DFT results

hexagonal MoS2Se2W (P-6m2) / PET-OMAD-S+D3(BJ) (machine-learned potential) / bulk modulus: 79 GPa
TiN (titanium(III) nitride) / revTPSS / atomic volume: 10 Å3/atom; vs experiment: volume 9.51 Å³/atom (diffraction)
alpha-elemental tin (Fd-3m) / DFT-PBE (remark: without LO-TO splitting) / top zone-centre optical mode: 175 cm-1; vs experiment: Sn (alpha-Sn, diamond structure, Fd-3m): highest zone-centre phonon 197 cm⁻¹ (film, Raman spectroscopy)
B20 MnSi (P213) / hybrid DFT (HSE06) / maximum spin magnetic moment on a single atom: 1.312 μB; vs experiment: ordered moment 0.4 μB (cubic B20, for Mn, helimagnetic ordered state)
trigonal S2Se3Te3Ti4 (P3m1) / PBE+D3(BJ) / elastic stiffness constant C33: 45.02 GPa / elastic stiffness constant C44: 6.67 GPa / isotropic Poisson ratio (VRH): 0.373
tetragonal ordered Zn0.5Hg0.5S (P-4m2) / GW (G0W0@PBE) / computed direct gap E_g,dir: 1.139 eV
orthorhombic Al2Co (Cmcm) / DFT-PBE / density of electronic states g(E) within roughly 0.2 eV on either side of the Fermi level: 0.486 states/eV per atom
Zr2TaNbN4 (Pmm2), +1% biaxial strain in the (001) plane / DFT-PBEsol / atomic volume: 11 Å3/atom
trigonal NbS7SeW3 (P3m1), +1.6% uniaxial strain along [11-20] / rev-vdW-DF2 / density of electronic states g(E) within roughly 0.4 eV on either side of the Fermi level: 0.209 states/eV per atom / E_strained − E_unstrained: 2.745 meV/atom / σ (uniaxial, tension positive): 3.053 GPa
monoclinic Al2GaN2P (P2_1), +3% uniaxial strain along [100] / PBEsol+D3 / orientationally averaged effective hole mass (harmonic average): 0.477 mₑ / E_strained − E_unstrained: 7.842 meV/atom / σ (uniaxial, tension positive): 6.385 GPa
half-Heusler YNiBi (F-43m), +1.5% biaxial strain in the (001) plane / PET-OMAD-S (machine-learned potential) / E_strained − E_unstrained: 5.857 meV/atom / average in-plane stress (σ_xx + σ_yy)/2 (tensile > 0): 2.780 GPa
rhombohedral AlAsInP (R3m) / DFT-PBEsol / enthalpy of formation: -0.3 eV atom⁻¹
rhombohedral GeSeSnTe (R3m), +3% uniaxial strain along [0001] / vdW-DF-cx / computed direct gap E_g,dir: 0.324 eV
tetragonal Al2O6SrTi (P4/mmm) / MACE-MPA-0 (machine-learned potential) / elastic stiffness constant C44: 89.59 GPa / isotropic Poisson ratio (VRH): 0.261 / longitudinal sound velocity v_l (polycrystalline): 8.311 km s⁻¹ / polycrystalline transverse sound velocity: 4.723 km s⁻¹ / Debye temperature Θ_D from the average sound velocity: 722.5 K
Pb3WS6 (Fm-3m) / WC / computed VBM–CBM gap: 0.0 eV
Ni (nickel) / DFT-PBE / magnetic moment per atom: 0.6 Bohr magnetons per atom; vs experiment: saturation moment per atom 0.62 μB (0 K)
SSeZr, free-standing 2D crystal / hybrid DFT (HSE06) / computed VBM–CBM gap: 1.3 eV
InGaPAs (P3m1) / DFT (LDA) / atomic volume: 24 Å3/atom
TiMoCoAl5 (P4/mmm) / DFT (r2SCAN) / density of electronic states g(E) within roughly 0.2 eV on either side of the Fermi level: 0.618 states/eV per atom
SnGeS2 (Cmc21) / rev-vdW-DF2 / enthalpy of formation: -0.5 eV atom⁻¹
Sb2Te3, sheet / revPBE+D3(BJ) / electron affinity χ: 3.9 eV
tetragonal ordered Hf0.25Zr0.75O2 (P-4m2) / DFT-PBE / atomic volume: 11 Å3/atom
orthorhombic ordered Sn0.5Ge0.5O2 (Cmmm), +1.5% uniaxial strain along [001] / PET-MAD-S 1.6 (machine-learned potential) / min. optical phonon freq. at Γ (imag. as negative): 143.1 cm-1
tetragonal AlIn2N4Sc (P4mm) / PET-OMAD-S (machine-learned potential) / min. optical phonon freq. at Γ (imag. as negative): -155.0 cm-1
monoclinic ordered GeS0.25Se0.75 (P2_1), +2.4% uniaxial strain along [010] / rev-vdW-DF2 / E_strained − E_unstrained: 0.760 meV/atom / σ (uniaxial, tension positive): 0.519 GPa
CsSb2Se6 (Fd-3m), at 1.5 GPa / DFT-PBE / atomic volume: 33 Å3/atom
trigonal Al2NP (P3m1), -2.25% biaxial strain in the (10-10) plane / DFT-PBE / unit-cell parameter c: 5.664 Å / density: 2.769 g/cm3 / mean distance to the closest neighbouring atom: 2.013 Å / shortest Al nearest-neighbour distance: 1.887 Å / d_max from Al to its first coordination shell: 2.098 Å / strain perpendicular to the (10-10) plane: 1.661 %
LiAlI4 (I41md) / PET-OMat-S+D3(BJ) (machine-learned potential) / atomic volume: 36 Å3/atom
tetragonal BiO2ScSe (I4mm) / DFT-PBEsol / enthalpy of formation: -2.0 eV atom⁻¹
hexagonal AlInO3 (P6_3/mmc), at 9 GPa / DFT-PBE / static ε_r: 10
cubic YN (yttrium(III) nitride) (Fm-3m), on the lattice of LaN / PBE0 / computed direct gap E_g,dir: 2.642 eV
orthorhombic ordered Ta0.4Nb0.6N (Immm) / DFT (r2SCAN) (remark: doubtful) / density of electronic states g(E) within roughly 0.2 eV on either side of the Fermi level: 0.315 states/eV per atom